Computed values

Q: What does r2SCAN meta-GGA give for RbClO3 (space group R3m)?
A: The high-frequency dielectric constant ε_∞ (r2SCAN) is 2.39.

Task: estimate the r2SCAN meta-GGA result for PbLa2Se4 (space group I-42d).
Answer: high-frequency dielectric constant ε_∞ (r2SCAN) 9.70

Task: estimate the r2SCAN meta-GGA result for LiSrBi (space group P4/nmm).
Answer: high-frequency dielectric constant ε_∞ (r2SCAN) 9.87

Q: What does r2SCAN meta-GGA give for SrMg2Sb2 (space group P-3m1)?
A: The high-frequency dielectric constant ε_∞ (r2SCAN) is 8.46.

Task: estimate the r2SCAN meta-GGA result for RbTaB2O6 (space group Pmn21).
Answer: high-frequency dielectric constant ε_∞ (r2SCAN) 3.09

Task: estimate the r2SCAN meta-GGA result for cubic perovskite SrGeO3.
Answer: high-frequency dielectric constant ε_∞ (r2SCAN) 4.25

Q: What does r2SCAN meta-GGA give for Na4CuAuSb2 (space group C2/m)?
A: The high-frequency dielectric constant ε_∞ (r2SCAN) is 11.81.

Q: What does r2SCAN meta-GGA give for CaPb2Cl6 (space group Immm)?
A: The high-frequency dielectric constant ε_∞ (r2SCAN) is 3.89.

Task: estimate the r2SCAN meta-GGA result for Y2CF2 (space group P-3m1).
Answer: high-frequency dielectric constant ε_∞ (r2SCAN) 6.13

Task: estimate the r2SCAN meta-GGA result for Ag2ZrCl6 (space group P-31m).
Answer: high-frequency dielectric constant ε_∞ (r2SCAN) 4.27

Q: What does r2SCAN meta-GGA give for KAsH2 (space group P21/m)?
A: The high-frequency dielectric constant ε_∞ (r2SCAN) is 3.39.

Q: What does r2SCAN meta-GGA give for TeO2 (space group I41/a)?
A: The high-frequency dielectric constant ε_∞ (r2SCAN) is 4.31.
As measured, TeO2 (alpha, tetragonal paratellurite, P41212) has an electronic permittivity of 5.38 (single crystal, along c, 300 K, FT-IR reflectance).